Computed values

Nb2RuP3 (R32)
functional: DFT (r2SCAN)
volume: 15 Å³ per atom

BeB5P3 (#156)
functional: DFT (PBE)
volume: 10 Å³ per atom

N2S4O4 (#1)
functional: r2SCAN+D4
volume: 16 Å³ per atom

Dy3PbC (#221)
functional: r2SCAN+rVV10
volume: 23 Å³ per atom

Ta2CSb2 (#164), non-spin-polarized
functional: r2SCAN+rVV10
volume: 19 Å³ per atom

TlAu2(CN)3 (#8)
functional: DFT (r2SCAN)
volume: 20 Å³ per atom

Ni3SnBiS2 (#166)
functional: DFT (r2SCAN)
volume: 17 Å³ per atom

Y2Sc3Cu5Ge5 (#160), non-spin-polarized
functional: DFT (r2SCAN)
volume: 17 Å³ per atom

Ba2SbBSe5 (#2)
functional: r2SCAN+rVV10
volume: 31 Å³ per atom

InBiPo3 (#160)
functional: r2SCAN+rVV10
volume: 35 Å³ per atom

LiGeCl3 (#173)
functional: rev-vdW-DF2
volume: 23 Å³ per atom

CsKLi2Br4 (I-4)
functional: DFT (r2SCAN)
volume: 33 Å³ per atom

Cr2Ta4O13 (C2/m)
functional: DFT (PBE)
volume: 13 Å³ per atom

TiFe2B2 (#25)
functional: DFT (r2SCAN)
volume: 10 Å³ per atom

Ti2OsPd (#221)
functional: DFT (PBE)
volume: 15 Å³ per atom

Cs3Pt2Sc3S10 (Cm)
functional: r2SCAN+rVV10
volume: 26 Å³ per atom

CeMg8Zn (#8)
functional: DFT (r2SCAN)
volume: 22 Å³ per atom

B2 lithium auride
functional: DFT (PBE)
volume: 15 Å³ per atom

Cu4FeS5 (I-4)
functional: DFT (PBE)
volume: 18 Å³ per atom

Na2CdSe2 (#19)
functional: r2SCAN+rVV10
volume: 26 Å³ per atom

Tl2CoBr4 (#11)
functional: r2SCAN+rVV10
volume: 31 Å³ per atom

KBi3O4F2 (#8)
functional: DFT (r2SCAN)
volume: 18 Å³ per atom

EuAg4Sb2 (#166)
functional: DFT (r2SCAN)
volume: 23 Å³ per atom
measured: volume 22.72 Å³/atom (295 K, diffraction)

Na2UF6 (#12)
functional: r2SCAN+U
volume: 24 Å³ per atom
measured: Na2UF6 (P3): volume 13.01 Å³/atom (diffraction)

CaYAlO4 (CALYO) (#129)
functional: DFT (r2SCAN)
volume: 11 Å³ per atom

TiTcSi2 (#26)
functional: DFT (r2SCAN)
volume: 14 Å³ per atom

MgTiMo2O6 (#44)
functional: hybrid DFT (HSE06)
volume: 11 Å³ per atom

Ca2NdPbN (P4/mmm)
functional: DFT (PBE)
volume: 24 Å³ per atom

α-tellurium dioxide (#92)
functional: r2SCAN+D4
volume: 15 Å³ per atom
measured: volume 14.70 Å³/atom (diffraction)

CoRhSe4 (#10)
functional: DFT (r2SCAN)
volume: 18 Å³ per atom

CsAgHgSe2 (Cmme)
functional: DFT (r2SCAN)
volume: 30 Å³ per atom

TlMoTe (#194)
functional: r2SCAN+rVV10
volume: 27 Å³ per atom